First-principles data

crystal, space group, system, method, remark, result, experiment
ordered BeS0.5Se0.5, P-4m2, at 8 GPa, PET-OMat-S (machine-learned potential), -, "κ_l,avg (300 K) 123.2 W/m-K; κ_lat ⊥ c at 300 K 138.6 W/m-K; lattice thermal conductivity parallel to c (300 K) 92.33 W/m-K; Tr(κ_L)/3 at 300 K with zero isotopic mass variance 175.2 W/m-K", -
Au2Zr, I4/mmm, -, MACE-MPA-0 (machine-learned potential), without LO-TO splitting, maximum zone-center phonon frequency (no LO-TO splitting) 163 1/cm, -
ordered InSe0.25S0.75, Cm, +1% biaxial strain parallel to (100), PET-OMAD-S+D3(BJ) (machine-learned potential), -, min. optical phonon freq. at Γ (imag. as negative) 46.88 1/cm, -
CoGePtSi, Pmn21, -, PBEsol, -, ΔE_f -0.5 eV/atom, -
HgSTe3Zn3, R3m, using the HgCd3STe3 cell parameters, r2SCAN, -, min. optical phonon freq. at Γ (imag. as negative) -31.45 1/cm, -
AgCa2GaRh, Imm2, -, HSE06, -, Debye temperature (elastic) 258.6 K, -
Al3GaN2P2, Pm, +3% [001] uniaxial strain, GW (G0W0 from HSE06), -, computed E_g 1.9 eV, -
ordered Sn0.4Si0.6, Imm2, at 6 GPa, HISS, -, volume per atom 23 A^3/atom, -
Sr2PtAl, Amm2, -, PET-MAD-S 1.6 (machine-learned potential), -, Voigt–Reuss–Hill shear modulus 11.77 GPa; polycrystalline Young's modulus (Hill) 32.12 GPa; VRH Poisson's ratio 0.364; longitudinal sound speed in the polycrystalline material 3.136 km s⁻¹; S-wave velocity of the polycrystalline material 1.450 km s⁻¹; Debye temperature (elastic) 157.4 K, -
As2AuIn3Te2, P-4m2, -, r2SCAN, -, crystal density 6.354 g/cc; average distance from each atom to its closest neighbor 2.686 Å; unit cell dimension a 4.423 Å; unit-cell edge length c 12.64 Å; average distance from the Au site to its 4 nearest neighbors 2.723 Å, -
Cu2GePr2Sn, P-6m2, -, PBEsol+SOC, -, DOS near E_F (about ±0.2 eV) 2.615 states/eV per atom; largest on-site spin moment 1.904 μB; largest orbital moment magnitude on any atom 1.697 μB, -
O8P2SrTa, C2/m, -2% biaxial strain parallel to (001), PET-OMAD-S (machine-learned potential), -, min. optical phonon freq. at Γ (imag. as negative) -33.11 1/cm, -
ordered PbSe0.5Te0.5, P4/nmm, +1.6% biaxial strain parallel to (001), PBEsol, -, min. optical phonon freq. at Γ (imag. as negative) -43.29 1/cm, -
Ti2TaRh, P4/mmm, -, HSE06, -, volume per atom 16 A^3/atom, -
Rb2CdF2Br2, I4/mmm, -, r2SCAN, doubtful, hole effective mass (harmonic mean over directions) 2.169 m0, -
ZnAs (zinc monoarsenide), Pbca, -1.6% [010] uniaxial strain, PET-MAD-S 1.6 (machine-learned potential), -, "κ_l,avg (300 K) 3.402 W/m-K; Tr(κ_L)/3 at 300 K with zero isotopic mass variance 3.418 W/m-K", "unstrained ZnAs (Pbca): thermal conductivity = 2 W/(m K) (295 K, total conductivity measured at 2-400 K)"
Ga4Hf3Mo2Ti3, C2/m, -, r2SCAN+SOC, -, DOS near E_F (about ±0.4 eV) 0.447 states/eV per atom; Ti3MoGa2–Hf3MoGa2 mixing energy (Cmmm endmembers as reference) 29.25 meV atom⁻¹, -
Al4CuTi, Amm2, -, HSE06, -, computed E_g 0.0 eV, -
ScPbIO6, P312, -, PBEsol, -, volume per atom 15 A^3/atom, -
As2Mg, I4122, -, r2SCAN, -, unit cell dimension a 7.937 Å; unit-cell edge length c 4.597 Å; crystal density 3.994 g/cc; average distance from each atom to its closest neighbor 2.529 Å, -
VSb2 (vanadium diantimonide), I4/mcm, -, HSE06, without LO-TO splitting, maximum zone-center phonon frequency (no LO-TO splitting) 263 1/cm, -
MgTiO3 (magnesium titanate), Cmcm, -, PBEsol, -, computed E_g 2.0 eV, MgTiO3 (R-3): band gap = 3.7 eV (298 K)
F6HgPb, R-3, -, HSE06, -, computed E_g 3.1 eV, -
GaN4PZn2, I-4, -, r2SCAN+D4, -, ΔE_f -0.7 eV/atom, -